DFT results

Formula & Symmetry & System & Theory & Atomic volume [Å³/atom] & lab value \\
\hline
Bi2VO5 & Imm2 & - & r2SCAN+U & 14.4 & - \\
trigonal ordered K$_{0.5}$Li$_{0.5}$IrTe$_{2}$ & P-3m1 & - & r2SCAN & 25.1 & - \\
trigonal MnCo$_{2}$Ge$_{2}$ & P-3m1 & - & r2SCAN & 13.4 & - \\
orthorhombic SrMnP$_{2}$ & Cccm & - & r2SCAN & 21.6 & - \\
orthorhombic TlHgBr$_{3}$ & Cmcm & - & r2SCAN+rVV10 & 30.0 & - \\
rhombohedral MgMnF$_{6}$ & R-3 & - & r2SCAN+U & 11.7 & - \\
RbBF4 & R3m & - & r2SCAN & 15.6 & RbBF4 (Pnma): volume 15.61 Å³/atom (diffraction) \\
Na3BS3 & Cc & - & PBE & 22.9 & Na3BS3 (C2/c): volume 20.90 Å³/atom (diffraction) \\
CrO2Cl2 & P21 & - & PBE & 29.9 & - \\
tetragonal Ti$_{4}$H$_{3}$ & P4$_{2}$/mmc & - & r2SCAN & 11.1 & - \\
ZrMo2Be2 & P4/mbm & - & r2SCAN & 13.7 & - \\
tetragonal Cs$_{3}$Cl$_{3}$F$_{4}$ & I4/mcm & - & r2SCAN & 26.7 & - \\
orthorhombic GdTeBr & Pmmn & - & r2SCAN+D3 & 35.5 & - \\
ScSCl & P63mc & - & PBE & 27.2 & - \\
orthorhombic CoP & Pnma & no spin & r2SCAN & 11.2 & CoP (Pnma): volume 11.66 Å³/atom (diffraction) \\
MgCrSiO4 & Imma & - & r2SCAN+U & 9.9 & - \\